Task: estimate the DFT-r2SCAN result for In$_3$Ir$_{12}$TaB$_2$ (P$\bar{4}$m2).
Answer: atomic volume 14 Å^3/atom

Q: What does r2SCAN+rVV10 give for CuPI$_5$ (P1)?
A: The atomic volume is 36 Å^3/atom.

Q: What does r2SCAN+rVV10 give for TaRuBiO$_7$ (P$\bar{1}$)?
A: The atomic volume is 14 Å^3/atom.

Q: What does DFT-r2SCAN give for Cu$_5$Si$_2$S (P$\bar{1}$)?
A: The atomic volume is 14 Å^3/atom.

Task: estimate the DFT-r2SCAN result for Li$_2$Se (I4$_1$md).
Answer: atomic volume 19 Å^3/atom
When Li2Se (Fm-3m) is measured, the volume is 18.05 Å³/atom (diffraction).

Task: estimate the DFT-r2SCAN result for Zn2WO5 (C2/c).
Answer: atomic volume 12 Å^3/atom

Q: What does r2SCAN+rVV10 give for RuV2O7 (I-42d)?
A: The atomic volume is 14 Å^3/atom.

Q: What does DFT-r2SCAN give for AlMn$_3$B (Pm$\bar{3}$m)?
A: The atomic volume is 13 Å^3/atom.

Task: estimate the r2SCAN+rVV10 result for MgMn2Rh2P4 (P21/m).
Answer: atomic volume 14 Å^3/atom

Q: What does DFT-r2SCAN give for NiMnTi2N4 (Pmmn)?
A: The atomic volume is 11 Å^3/atom.

Task: estimate the DFT-r2SCAN result for WIn$_3$N$_5$ (P$\bar{1}$).
Answer: atomic volume 17 Å^3/atom

Task: estimate the DFT-r2SCAN result for Ta (P6/mmm).
Answer: atomic volume 19 Å^3/atom
Experiment gives Ta (P-421m) a volume of 18.41 Å³/atom (diffraction).